Simulation summary

- Cs2ZnCl2Br2 (I4/mmm): DFT-HSE06 (remark: without LO-TO splitting) highest phonon wavenumber at q = 0 (without LO–TO splitting) 184 cm⁻¹
- Pt2Fe7 (P-31m): PET-OMat-S (machine-learned potential) (remark: without LO-TO splitting) highest phonon wavenumber at q = 0 (without LO–TO splitting) 251 cm⁻¹
- PbGe9Si2 (P3m1, trigonal): DFT-PBEsol (remark: without LO-TO splitting) highest phonon wavenumber at q = 0 (without LO–TO splitting) 373 cm⁻¹
- Ga2CuAgS2Te2 (C2, monoclinic): DFT-PBEsol (remark: without LO-TO splitting) highest phonon wavenumber at q = 0 (without LO–TO splitting) 309 cm⁻¹
- Al3InGd (I4mm, tetragonal): DFT-HSE06 (remark: not the ground state; without LO-TO splitting) highest phonon wavenumber at q = 0 (without LO–TO splitting) 349 cm⁻¹
- Sc2Pb (P63/mmc): SevenNet-l3i5 (machine-learned potential) (remark: without LO-TO splitting) highest phonon wavenumber at q = 0 (without LO–TO splitting) 192 cm⁻¹
- LiCu3O2 (P2): MACE-MPA-0+D3(BJ) (machine-learned potential) (remark: without LO-TO splitting) highest phonon wavenumber at q = 0 (without LO–TO splitting) 800 cm⁻¹
- VRuPtPd (Pmmm), on the lattice of TaRuPtPd: PET-MAD-S 1.6 (machine-learned potential) (remark: without LO-TO splitting) highest phonon wavenumber at q = 0 (without LO–TO splitting) 197 cm⁻¹
- Ba2SbBr (P4/mmm, tetragonal), on the lattice of Sr2SbBr: MACE-MPA-0 (machine-learned potential) (remark: without LO-TO splitting) highest phonon wavenumber at q = 0 (without LO–TO splitting) 145 cm⁻¹
- Mg3Hf2TiIr3Ga3 (Imm2): DFT-r2SCAN (remark: without LO-TO splitting) highest phonon wavenumber at q = 0 (without LO–TO splitting) 360 cm⁻¹
- MgZn2S2Se (P3m1): PET-OMat-S (machine-learned potential) (remark: without LO-TO splitting) highest phonon wavenumber at q = 0 (without LO–TO splitting) 340 cm⁻¹
- MoMgO4 (P21/c, monoclinic): DFT-r2SCAN (remark: without LO-TO splitting) highest phonon wavenumber at q = 0 (without LO–TO splitting) 1017 cm⁻¹
- Sn3RhIr2Mg3 (P-62m, hexagonal): PET-OMAD-S (machine-learned potential) (remark: without LO-TO splitting) highest phonon wavenumber at q = 0 (without LO–TO splitting) 279 cm⁻¹
- PbMn3 (P63/mmc, hexagonal): DFT-HSE06 (remark: without LO-TO splitting) highest phonon wavenumber at q = 0 (without LO–TO splitting) 201 cm⁻¹
- TlNaS (P4/nmm, tetragonal), on the lattice of AgTlS: rev-vdW-DF2 (remark: without LO-TO splitting) highest phonon wavenumber at q = 0 (without LO–TO splitting) 259 cm⁻¹
- LaYSbN2 (I4mm): DFT-PBEsol (remark: without LO-TO splitting) highest phonon wavenumber at q = 0 (without LO–TO splitting) 476 cm⁻¹
- Hf2Ti2As (P-3m1): DFT-HSE06 (remark: without LO-TO splitting) highest phonon wavenumber at q = 0 (without LO–TO splitting) 268 cm⁻¹
- PbSbO2F (P21/m): r2SCAN+rVV10 (remark: without LO-TO splitting) highest phonon wavenumber at q = 0 (without LO–TO splitting) 652 cm⁻¹
- NbS (P-6m2, hexagonal), -2% biaxial strain in the (10-10) plane: DFT-PBEsol (remark: without LO-TO splitting) highest phonon wavenumber at q = 0 (without LO–TO splitting) 393 cm⁻¹
- Pd4Zr3As4 (I-42m, tetragonal): DFT-PBEsol (remark: without LO-TO splitting) highest phonon wavenumber at q = 0 (without LO–TO splitting) 243 cm⁻¹
- Ga2ZrLuLa (I-4m2, tetragonal): DFT-HSE06 (remark: without LO-TO splitting) highest phonon wavenumber at q = 0 (without LO–TO splitting) 208 cm⁻¹
- PbC2N2S2 (P-1, triclinic): rVV10 (remark: without LO-TO splitting) highest phonon wavenumber at q = 0 (without LO–TO splitting) 2028 cm⁻¹ [lab value: PbC2N2S2 (C2/c): highest zone-centre phonon 2034 cm⁻¹ (powder, 295 K, Raman)]
- In2GaAl2N5 (Imm2): DFT-r2SCAN (remark: without LO-TO splitting) highest phonon wavenumber at q = 0 (without LO–TO splitting) 756 cm⁻¹
- rock-salt PbSe (Fm-3m), -3.6% uniaxial strain along [111]: DFT-HSE06 (remark: without LO-TO splitting) highest phonon wavenumber at q = 0 (without LO–TO splitting) 52 cm⁻¹ [lab value: unstrained PbSe (Fm-3m): zone-centre TO phonon 5.4 meV (far-infrared reflection)]
- TaHfGe4 (C2/m, monoclinic): DFT-r2SCAN (remark: without LO-TO splitting) highest phonon wavenumber at q = 0 (without LO–TO splitting) 196 cm⁻¹
- Pb2Zn2AsP2Sb (C2, monoclinic): DFT-r2SCAN (remark: without LO-TO splitting) highest phonon wavenumber at q = 0 (without LO–TO splitting) 305 cm⁻¹
- YClBr2 (C2/m, monoclinic), +2.25% biaxial strain in the (001) plane, other dimensions held: r2SCAN+D3(BJ) (remark: without LO-TO splitting) highest phonon wavenumber at q = 0 (without LO–TO splitting) 258 cm⁻¹
- CuLaN (P4/nmm, tetragonal): DFT-PBEsol (remark: without LO-TO splitting) highest phonon wavenumber at q = 0 (without LO–TO splitting) 453 cm⁻¹
- Al5N2P3 (Imm2, orthorhombic): DFT-PBEsol (remark: without LO-TO splitting) highest phonon wavenumber at q = 0 (without LO–TO splitting) 688 cm⁻¹
- PtCr2 (Fd-3m, cubic): DFT-PBEsol (remark: without LO-TO splitting) highest phonon wavenumber at q = 0 (without LO–TO splitting) 291 cm⁻¹
- ScMg4Sr (F-43m, cubic), +1.6% uniaxial strain along [110]: PET-OMat-S (machine-learned potential) (remark: without LO-TO splitting) highest phonon wavenumber at q = 0 (without LO–TO splitting) 304 cm⁻¹
- CoFe2Mn (R-3m, rhombohedral): MACE-MPA-0 (machine-learned potential) (remark: without LO-TO splitting) highest phonon wavenumber at q = 0 (without LO–TO splitting) 215 cm⁻¹